Computed values

## HfSnSe4 in P-3m1
GW (G0W0@PBE) results
calculated bandgap: 0.85 eV

## baddeleyite-type TaNO, uniaxial ε_[100] = +1.5%, ε⊥ = 0
HSE06@PBE results
calculated bandgap: 3.37 eV
lab value: unstrained TaNO (P21/c): band gap 2.5 eV (approximate value)

## manganese nickel chloride (MnNi2Cl6), 2D form
GGA-PBE results
calculated bandgap: 0.69 eV

## scandium lanthanum oxide (ScLaO3) in R3c, #161
HSE06 hybrid DFT results
calculated bandgap: 6.00 eV
lab value: ScLaO3 (Pnma): band gap 6.0 eV (onset of optical conductivity)

## cubic perovskite LaAlO3
HSE06@PBE results
calculated bandgap: 5.17 eV
lab value: LaAlO3 (perovskite, R-3c): band gap 5.6 eV

## InGaPSb in P3m1, #156, biaxial ε∥ = +2.4%, (0001) plane
r2SCANh results
calculated bandgap: 0.56 eV

## SnSi3O8 in Fmm2, #42
HSE06@PBE results
calculated bandgap: 5.39 eV

## Cu-Al compound Cu6Al5 in C2/c, #15, biaxial ε∥ = +2%, (001) plane
GGA-PBEsol results
calculated bandgap: 0.00 eV